KPF6 (potassium hexafluorophosphate) in No. 148, +3.6% shear strain between [0001] and [11-20]; HISS (remark: doubtful: the cell may not be fully relaxed); theoretical minimum vertical band gap: 11.41 eV; hole effective mass (harmonic mean over directions): 5.592 m₀
Ga7AlTe3Se5 in No. 156, at 8 GPa; HSE06+D3; theoretical minimum vertical band gap: 1.623 eV
COS (carbon oxysulfide) in No. 160, at 2 GPa; DD-r2SCANH; theoretical minimum vertical band gap: 7.906 eV
Pb3CdSnTe5 in No. 160, -0.8% biaxial strain in the (0001) plane; DFT-HSE06; theoretical minimum vertical band gap: 0.985 eV
ZrTiO4 in Pmmm, +1.2% uniaxial strain along [010]; rSCAN; theoretical minimum vertical band gap: 2.202 eV; vs lab value: unstrained ZrTiO4 (alloy, Pbcn): band gap = 3.65 eV (diffuse reflectance at room temperature)
Cs2CaCd2S4 in No. 12; DFT (LDA); theoretical minimum vertical band gap: 1.980 eV
stannite Cu2HgSnS4; GAM (remark: doubtful: the gap is so narrow that the bands may be crossed or inverted); theoretical minimum vertical band gap: 0.072 eV; vs lab value: band gap = 0.83 eV (powder, UV/Vis/NIR diffuse reflectance)
PbZn5Se4Te2 in No. 156, on the lattice of PbCd5Se4Te2; DFT-HSE06 (remark: doubtful: a control may not isolate what it is meant to, or may not be quite as described); theoretical minimum vertical band gap: 0.377 eV